{"compound": "PbZrO3 (PZO)", "space_group": "#99", "system": "+2.4% (100) biaxial strain", "method": "r²SCAN", "remark": "doubtful", "hole mass (harmonic mean over directions) [m_e]": 0.614}
{"compound": "SnHfPb2O6", "space_group": "#107", "system": "pressurized to 6 GPa", "method": "GGA-PBEsol", "lattice constant a [Å]": 5.724, "lattice constant c [Å]": 8.150, "density [g/cm³]": 10.04, "mean distance to the nearest neighbour [Å]": 2.123}
{"compound": "ordered Hf0.5Zr0.5O2", "space_group": "#88", "system": "+4.5% (001) biaxial strain, out-of-plane dimension fixed", "method": "GGA-PBEsol", "lowest optical phonon at the zone centre (negative if imaginary) [cm⁻¹]": -93.83, "mean electronic relative permittivity": 5.426, "long-wavelength refractive index (mean over directions)": 2.329, "birefringence (extraordinary less ordinary index)": -0.219}
{"compound": "GaAlB2N4", "space_group": "P3m1", "method": "r2SCAN+rVV10", "density of states within about 0.2 eV of the Fermi level [states/eV per atom]": 0.329}
{"compound": "zinc-blende InAs", "space_group": "F-43m", "system": "+1.5% uniaxial strain along [111]", "measured": "unstrained InAs (F-43m): highest zone-centre phonon 214.8 cm⁻¹", "method": "PET-OMat-S+D3(BJ) (machine-learned potential)", "remark": "without LO-TO splitting", "highest zone-center phonon frequency [cm-1]": 207}
{"compound": "NiTa2O6 (nickel tantalate)", "space_group": "#2", "method": "r²SCAN", "remark": "doubtful: it includes the strain energy of another functional's geometry", "formation energy [eV/atom]": -2.57}
{"compound": "SnSiS", "space_group": "#129", "system": "pressurized to 6 GPa", "method": "GGA-PBEsol", "density of states within about 0.2 eV of the Fermi level [states/eV per atom]": 0.226}
{"compound": "GaIn5P6", "space_group": "#8", "method": "GGA-PBE", "volume [Å³/atom]": 25.4}